Simulation summary

revTPSS predicts that Ca4Tm2Pb2CO [P4/mmm] has an average volume per atom of 23 Å³/atom. r²SCAN+rVV10 gives hexagonal indium(III) nitride an average volume per atom of 15 Å³/atom. As measured, it has a volume of 15.39 Å³/atom (diffraction). r²SCAN+U predicts that MnTiGeO5 [P-1] has an average volume per atom of 12 Å³/atom. r²SCAN+rVV10 gives HgPtTe2Cl2 [P-3m1] an average volume per atom of 26 Å³/atom. r²SCAN+rVV10 gives Cu6Pd3Te5 (copper palladium telluride) [I4/mmm] an average volume per atom of 19 Å³/atom. HSE06 gives InAl3N4 (indium aluminum nitride) [P6_3mc] an average volume per atom of 12 Å³/atom. r2SCAN gives GaZrNbO6 (gallium zirconium niobium oxide) [I-4] an average volume per atom of 12 Å³/atom. r²SCAN+rVV10 predicts that Hf(TeO3)2 [P21] has an average volume per atom of 15 Å³/atom. r²SCAN+rVV10 gives Ag2Nb3S5F [P6_3cm] an average volume per atom of 20 Å³/atom. r²SCAN+U predicts that CsCoO2 [I-42d] has an average volume per atom of 18 Å³/atom. vdW-DF3-opt2 gives Na4Bi3 intermetallic [Immm] an average volume per atom of 28 Å³/atom. optB86b-vdW predicts that 1T-platinum(IV) sulfide [P-3m1] has an average volume per atom of 18 Å³/atom. In the lab, PtS2 (P-3m1) shows a volume of 18.26 Å³/atom (diffraction). HSE06 gives BeNb2SiO8 [I-4m2] an average volume per atom of 10 Å³/atom. PBEsol predicts that B2 rhodium aluminide has an average volume per atom of 13 Å³/atom. r2SCAN gives Ca4TlPb3 [P4/mmm] an average volume per atom of 30 Å³/atom. r²SCAN+rVV10 gives RbAg2I3 [Pmn21] an average volume per atom of 39 Å³/atom. r2SCAN gives Cm2Fe3Ge [R-3m] an average volume per atom of 17 Å³/atom. rev-vdW-DF2 predicts that lead(II) carbonate [P3_221] has an average volume per atom of 14 Å³/atom. Measurements on PbCO3 (Pnma) find a volume of 13.54 Å³/atom (diffraction). PBEsol gives RbK3O (rubidium potassium oxide) [Cmcm] an average volume per atom of 53 Å³/atom. r2SCAN gives LiMg5B12 [P6/mmm] an average volume per atom of 9 Å³/atom. r²SCAN+U gives AgPb2Zn2GaW2O12 [I4_1/acd] an average volume per atom of 13 Å³/atom. r²SCAN+rVV10 gives NaCaIn4N4 (sodium calcium indium nitride) [P2/m] an average volume per atom of 16 Å³/atom. r²SCAN+rVV10 predicts that LuHf3NiIr3Bi4 [R3m] has an average volume per atom of 22 Å³/atom. r2SCAN gives CaScB3O7 [Cmm2] an average volume per atom of 9 Å³/atom. r2SCAN gives RbBiO3 (rubidium bismuth oxide) [Pm-3m] an average volume per atom of 15 Å³/atom. HSE06 predicts that SrLa2Al2O7 (strontium lanthanum aluminum oxide) [I4mm] has an average volume per atom of 12 Å³/atom. HSE06 gives half-Heusler NbIrGe an average volume per atom of 18 Å³/atom. In the lab, NbIrGe (Pnma) shows a volume of 15.52 Å³/atom (diffraction). r²SCAN+U gives manganese(II) selenite [Pnma] an average volume per atom of 12 Å³/atom. Experimentally, it has a volume of 12.33 Å³/atom (diffraction). r2SCAN gives hexagonal cadmium(II) selenide an average volume per atom of 29 Å³/atom. Experimentally, CdSe (P63mc) has a volume of 28.05 Å³/atom (diffraction). r²SCAN+rVV10 gives Ba3Bi2O (barium bismuth oxide) [Cmcm] an average volume per atom of 35 Å³/atom. r²SCAN+rVV10 predicts that potassium metagallate [Ima2] has an average volume per atom of 15 Å³/atom. Experimentally, KGaO2 (Pbca) has a volume of 15.07 Å³/atom (diffraction). r²SCANh predicts that zinc tantalate [R3] has an average volume per atom of 12 Å³/atom. Measurements on ZnTa2O6 (Pbcn) find a volume of 11.32 Å³/atom (diffraction).